1. Cs2VBr4 (Imma): r²SCAN+U maximum atomic magnetic moment μ_max 2.51 μB, net magnetization 0.00 T, E(lowest non-FM order) − E(FM) -118.7 meV per magnetic atom
2. Sr2Mn3AsP3 (Imm2): r²SCAN maximum atomic magnetic moment μ_max 3.67 μB, net magnetization 0.00 T, E(lowest non-FM order) − E(FM) -486 meV per magnetic atom
3. Ti7Ru9Sn4 (I-4): r²SCAN maximum atomic magnetic moment μ_max 1.13 μB, net magnetization 0.00 T, absolute value of the spin polarization at E_F 0.0 %, E(lowest non-FM order) − E(FM) -19 meV per magnetic atom
4. LuVO3 (Fddd): r²SCAN+U maximum atomic magnetic moment μ_max 1.47 μB, net magnetization 0.00 T, E(lowest non-FM order) − E(FM) -45 meV per magnetic atom; vs lab value: LuVO3 (distorted perovskite, Pnma): ordered moment 1.18 μB (for V, 4.2 K, neutron diffraction)
5. MnFeS2 (I-42d, no. 122): r²SCAN maximum atomic magnetic moment μ_max 4.07 μB, net magnetization 0.15 T, E(lowest non-FM order) − E(FM) -243 meV per magnetic atom
6. MnPd3 (Fm-3m): r²SCAN maximum atomic magnetic moment μ_max 4.24 μB, net magnetization 0.00 T, absolute value of the spin polarization at E_F 0.0 %, E(lowest non-FM order) − E(FM) -46 meV per magnetic atom; vs lab value: MnPd3 (phase not stated): ordered moment 4 μB (for Mn, neutron diffraction)
7. NaFeAs (sodium iron arsenide) (P4/nmm, no. 129): GGA-PBE maximum atomic magnetic moment μ_max 2.03 μB, net magnetization 0.00 T, absolute value of the spin polarization at E_F 0.0 %, E(lowest non-FM order) − E(FM) -85 meV per magnetic atom; vs lab value: ordered moment 0.17 μB (for Fe)
8. Ba2CrRuO6 (P-3m1, no. 164): r²SCAN+U maximum atomic magnetic moment μ_max 2.14 μB, net magnetization 0.00 T, E(lowest non-FM order) − E(FM) -241 meV per magnetic atom
9. LiVCl3 (P-31m, no. 162): r²SCAN+U maximum atomic magnetic moment μ_max 2.48 μB, net magnetization 0.00 T, E(lowest non-FM order) − E(FM) -122 meV per magnetic atom
10. NaMnF4 (P-1, no. 2): GGA-PBE maximum atomic magnetic moment μ_max 3.18 μB, net magnetization 0.54 T, E(lowest non-FM order) − E(FM) 9 meV per magnetic atom; vs lab value: NaMnF4 (P21/c): ordered moment 3.52 μB (for Mn, 4 K, neutron powder diffraction)
11. NiMn3S6 (P-31c, no. 163): r²SCAN maximum atomic magnetic moment μ_max 3.70 μB, net magnetization 0.61 T, absolute value of the spin polarization at E_F 100 %, E(lowest non-FM order) − E(FM) 56 meV per magnetic atom
12. UPt2Cd2 (I4/mmm, no. 139): r²SCAN maximum atomic magnetic moment μ_max 1.81 μB, net magnetization 0.00 T, absolute value of the spin polarization at E_F 0.0 %, E(lowest non-FM order) − E(FM) -19 meV per magnetic atom
13. TlOsO3 (R-3, no. 148): vdW-DF-cx maximum atomic magnetic moment μ_max 0.68 μB, net magnetization 0.00 T, E(lowest non-FM order) − E(FM) -20 meV per magnetic atom
14. Nd2CrN2S (Pmmn, no. 59): HSE06 (remark: 4f moments left out) maximum atomic magnetic moment μ_max 2.59 μB, net magnetization 0.00 T
15. CoZrAs2O6 (I-42d, no. 122): r²SCAN+U maximum atomic magnetic moment μ_max 2.56 μB, net magnetization 0.00 T, E(lowest non-FM order) − E(FM) -3 meV per magnetic atom
16. MnIrSn (F-43m, no. 216): r²SCAN maximum atomic magnetic moment μ_max 3.90 μB, net magnetization 0.00 T, absolute value of the spin polarization at E_F 0.0 %, E(lowest non-FM order) − E(FM) -175 meV per magnetic atom
17. K2ZnCoF6 (P4/mmm, no. 123): r²SCAN+U maximum atomic magnetic moment μ_max 2.63 μB, net magnetization 0.00 T, E(lowest non-FM order) − E(FM) -35 meV per magnetic atom
18. FeNbI6 (C2, no. 5): r²SCAN+U+rVV10 (remark: the magnetic order is undecided) maximum atomic magnetic moment μ_max 3.59 μB, net magnetization 0.00 T, E(lowest non-FM order) − E(FM) -6 meV per magnetic atom
19. TiFe7 (Im-3m, no. 229): r²SCAN maximum atomic magnetic moment μ_max 2.71 μB, net magnetization 1.87 T, absolute value of the spin polarization at E_F 58 %
20. Mn3FeO7(OH) (Cm): r²SCAN maximum atomic magnetic moment μ_max 3.80 μB, net magnetization 0.20 T, E(lowest non-FM order) − E(FM) -63.8 meV per magnetic atom
21. zinc-blende iron arsenide: r²SCAN maximum atomic magnetic moment μ_max 3.23 μB, net magnetization 0.00 T, absolute value of the spin polarization at E_F 0.0 %, E(lowest non-FM order) − E(FM) -334 meV per magnetic atom; vs lab value: FeAs (MnP type): ordered moment 0.5 μB (for Fe, helical magnetic structure)
22. FeF2 (iron(II) fluoride) (C2/m, no. 12): r²SCAN+U maximum atomic magnetic moment μ_max 3.45 μB, net magnetization 0.25 T, E(lowest non-FM order) − E(FM) -15 meV per magnetic atom; vs lab value: FeF2 (P42/mnm): ordered moment 4.05 μB (for Fe, at a low temperature); FeF2 (amorphous): saturation moment per atom 1.3 μB (film, approximate; saturated at high field, below 21 K, magnetization)
23. Li3CuMn2S4 (P-42m, no. 111): GGA-PBE maximum atomic magnetic moment μ_max 3.78 μB, net magnetization 0.00 T, E(lowest non-FM order) − E(FM) -227 meV per magnetic atom
24. LuCo3Be2 (P6/mmm, no. 191): r²SCAN maximum atomic magnetic moment μ_max 1.49 μB, net magnetization 0.57 T, absolute value of the spin polarization at E_F 22 %, E(lowest non-FM order) − E(FM) 28 meV per magnetic atom
25. FeCl3 (Pnnm): r²SCAN+rVV10 maximum atomic magnetic moment μ_max 3.88 μB, net magnetization 0.00 T, E(lowest non-FM order) − E(FM) -123 meV per magnetic atom; vs lab value: FeCl3 (R-3): ordered moment 4.3 μB (for Fe, at 4.2 K, by neutron diffraction)
26. CuSnF8 (Cmmm, no. 65): optB86b-vdW (remark: the magnetic order is undecided) maximum atomic magnetic moment μ_max 0.22 μB, net magnetization 0.08 T, absolute value of the spin polarization at E_F 100 %, E(lowest non-FM order) − E(FM) -0.2 meV per magnetic atom
27. V2Ir6B (Fm-3m): r²SCAN maximum atomic magnetic moment μ_max 1.51 μB, net magnetization 0.22 T, absolute value of the spin polarization at E_F 57 %, E(lowest non-FM order) − E(FM) 47 meV per magnetic atom
28. LiFe2VO6 (R3, no. 146): r²SCAN+U maximum atomic magnetic moment μ_max 3.91 μB, net magnetization 0.00 T, E(lowest non-FM order) − E(FM) -173 meV per magnetic atom
29. Cs2CdCoO4 (I-4, no. 82): r²SCAN maximum atomic magnetic moment μ_max 2.94 μB, net magnetization 0.00 T, E(lowest non-FM order) − E(FM) -34.5 meV per magnetic atom
30. akaganeite (iron oxyhydroxide) (I4/m, no. 87): GGA-PBE maximum atomic magnetic moment μ_max 3.33 μB, net magnetization 0.00 T, E(lowest non-FM order) − E(FM) -500 meV per magnetic atom; vs lab value: FeO(OH) (goethite, Pnma): ordered moment 3.8 μB (for Fe), saturation magnetisation 0.0025 T (weak moment from uncompensated spins at vacancies)
31. NaCaPuF6 (P3): r²SCAN (remark: the magnetic order is undecided) maximum atomic magnetic moment μ_max 4.45 μB, net magnetization 0.00 T, E(lowest non-FM order) − E(FM) -1 meV per magnetic atom
32. NaFe2F6 (P4_2nm, no. 102): r²SCAN+U maximum atomic magnetic moment μ_max 4.08 μB, net magnetization 0.10 T, E(lowest non-FM order) − E(FM) -43 meV per magnetic atom